First-principles data

| crystal | space group | case | method | remark | energy of formation [eV per atom] | observed |
|---|---|---|---|---|---|---|
| CaPbCu4O6 | Pmm2 | 1 + 1 superlattice | HSE06 | - | -0.91 | - |
| full-Heusler MnCo2Si | - | - | PBEsol | - | -0.49 | formation enthalpy = -169.6 kJ/mol (powder, 298 K, high-temperature direct synthesis calorimetry) |
| KRbBr2F2 | Cmmm | superlattice, 1/1 stacking | PBEsol | - | -1.91 | - |
| Sn3Pb3SeSTe4 | Pm | superlattice, 1/1 stacking | BEEF-vdW | - | -0.41 | - |
| cerium disulfide (CeS2) | Fm-3m | - | PET-OMat-S (machine-learned potential) | - | -1.78 | CeS2 (phase not stated): formation enthalpy = -153.9 kcal/mol (298 K) |
| bismuth tantalum vanadium oxide (Bi2TaVO8) | P2/c | superlattice, 2/2 stacking | LDA | doubtful: it includes the strain energy of another functional's geometry | -2.33 | - |
| magnesium mercury cadmium selenide (MgHgCd2Se4) | I-4 | superlattice, 1/1 stacking | rSCAN | - | -0.80 | - |
| Sn2Zn2TeSSe2 | P3m1 | 2 + 2 superlattice | HSE06 | doubtful: it includes the strain energy of another functional's geometry | -0.41 | - |
| scandium zirconium phosphide (ScZrP2) | R-3m | - | r²SCAN | - | -1.63 | - |
| D023 zirconium trialuminide | I4/mmm | - | WC | doubtful: it includes the strain energy of another functional's geometry | -0.50 | formation enthalpy = -206.4 kJ/mol, or -0.5348 eV/atom (D023 tetragonal (tI16), 298 K, solution calorimetry in liquid Al) |
| lutetium nickel antimonide (LuNi2Sb) | P63/mmc | - | PBEsol | - | -0.62 | - |
| SiGeS4 | Pc | superlattice, 2/2 stacking | PBEsol | - | -0.50 | - |
| intermetallic Ru2NiPt8Au | Pmm2 | superlattice, 1/1 stacking | PBEsol | - | 0.09 | - |
| intermetallic LaAuAlGa2 | Imm2 | - | r²SCAN | - | -0.75 | - |
| intermetallic Fe2Co4AlGa | P4/nmm | superlattice, 2/2 stacking | PBEsol | - | -0.30 | - |
| RuPtCoNi2Al3 | R3m | 1 + 1 superlattice | MS0 | doubtful: it includes the strain energy of another functional's geometry | -0.66 | - |